Computed values

At the r2SCAN+D3(BJ) level, trigonal HfSSe (P3m1, #156) (at 4 GPa) shows a lowest Γ-point phonon frequency excluding acoustic modes (imaginary reported as negative) of 23.07 cm^-1. According to GFN1-xTB (tight binding), orthorhombic Sn2Si (Imma, #74) has a volume per atom of 28.9 Å3/atom. At the PET-OMat-S+D3(BJ) (machine-learned potential) level, tetragonal GaAl2N3 (P4/nmm, #129) (-1.2% biaxial strain in the (110) plane) shows a κl,avg (300 K) of 24.38 W/(m K), a lattice contribution to the thermal conductivity normal to the c axis at 300 K of 26.05 W/(m K), a κph ∥ c at 300 K of 21.04 W/(m K) and an orientation-averaged phonon thermal conductivity at 300 K for isotopically pure material of 24.53 W/(m K). According to r²SCAN, monoclinic Cd3PbSn2Se4Te2 (C2, #5) has a crystal density of 6.866 g/cc, a mean nearest-neighbor separation of 2.881 angstrom, a lattice parameter a of 7.461 angstrom, a length of lattice vector b of 12.63 angstrom, a length of lattice vector c of 7.444 angstrom and a conventional unit cell angle β of 111.1 degrees. According to HSE06, TlSbF6 (R-3m) has a calculated bandgap energy of 5.56 eV. According to HSE06, LuMoO4Br (P-1) (+1.6% uniaxial strain along [001]) has a distance from oxygen to the furthest atom in its first coordination sphere of 1.811 angstrom and a mean ε_trans of -0.344 %. At the PBEsol level, hexagonal YAg2Al3 (P6/mmm, #191) shows a ΔHf of -0.37 eV per atom. According to PET-OMat-S (machine-learned potential), AlNbO4 (I-4m2) (+1% biaxial strain in the (001) plane) has a κl,avg (300 K) of 9.118 W/(m K), a lattice contribution to the thermal conductivity normal to the c axis at 300 K of 10.31 W/(m K), a κph ∥ c at 300 K of 6.736 W/(m K) and an orientation-averaged phonon thermal conductivity at 300 K for isotopically pure material of 9.121 W/(m K). Experiment gives unstrained AlNbO4 (C2/m) a thermal conductivity of 2 W/(m K) (polycrystal, 90.6% dense, 298 K, laser flash with DSC heat capacity). According to r2SCAN+SOC, Hf4RhZn (P4/mmm) (+2% biaxial strain in the (001) plane) has a calculated bandgap energy of 0.00 eV. At the PBEsol level, In2GaTe2Se (P-3m1) (remark: doubtful) shows a N(E) within ~0.2 eV of EF of 0.403 states/eV per atom. According to PET-OMAD-S (machine-learned potential), Pb3Se2Te (P-3m1) has a κl,avg (300 K) of 1.273 W/(m K), a lattice contribution to the thermal conductivity normal to the c axis at 300 K of 1.320 W/(m K), a κph ∥ c at 300 K of 1.178 W/(m K) and an orientation-averaged phonon thermal conductivity at 300 K for isotopically pure material of 1.275 W/(m K). According to PBEsol, tetragonal RbMgBi (P4/nmm, #129) has a volume per atom of 35.1 Å3/atom. According to DD-r2SCANH, Ag2WSe4 (I-42m) has a calculated bandgap energy of 1.93 eV. At the AM05 level, cubic CaIr3B (Pm-3m, #221) shows a ΔHf of -0.25 eV per atom. According to rev-vdW-DF2, cubic Cr2Rh (Fd-3m, #227) has a N(E) within ~0.2 eV of EF of 0.800 states/eV per atom. At the r²SCAN level, orthorhombic Ti3MoC2N2 (Cmmm, #65) shows a dimensionless electron–phonon coupling λel-ph of 0.700 and an electron mean free path at 300 K of 3.466 nm. According to PBEsol+SOC, LiFeF4 (I-4) has a maximum local spin moment of 4.046 μ_B and a magnitude of the largest atomic orbital magnetic moment of 0.014 μ_B. According to PET-OMat-S (machine-learned potential), hexagonal CePdP (P63/mmc, #194) has a volume per atom of 20.1 Å3/atom. According to N12, tetragonal CuZr2As3 (P-4m2, #115) (remark: without LO-TO splitting) has a maximum zone-center phonon frequency (no LO-TO splitting) of 264 cm^-1. According to PBEsol, tetragonal Mg3ScAg4 (P4/mmm, #123) has a ΔHf of -0.26 eV per atom. According to MACE-MPA-0 (machine-learned potential), Ca2SeH2 (I4/mmm) has a lowest Γ-point phonon frequency excluding acoustic modes (imaginary reported as negative) of 110.6 cm^-1. According to HSE06, orthorhombic CsRbPdCl4 (Pmmm, #47) has a lowest Γ-point phonon frequency excluding acoustic modes (imaginary reported as negative) of 51.01 cm^-1. According to r²SCAN, SnNb2O6 (C2/c) (-4.5% biaxial strain in the (001) plane) has a lattice parameter a of 16.40 angstrom, a length of lattice vector b of 4.671 angstrom, a length of lattice vector c of 5.807 angstrom, a crystal density of 5.983 g/cc, a mean nearest-neighbor separation of 1.892 angstrom and a shortest Sn–X distance (X in the first shell) of 2.123 angstrom. As measured, SnNb2O6 (C2/c) has a = 17.12 Å (film, 20 nm, X-ray diffraction, on the paper's own axes). At the evGW0@r2SCAN level, monoclinic Pb4Cd2S3Se3 (C2/m, #12) shows a calculated bandgap energy of 0.99 eV.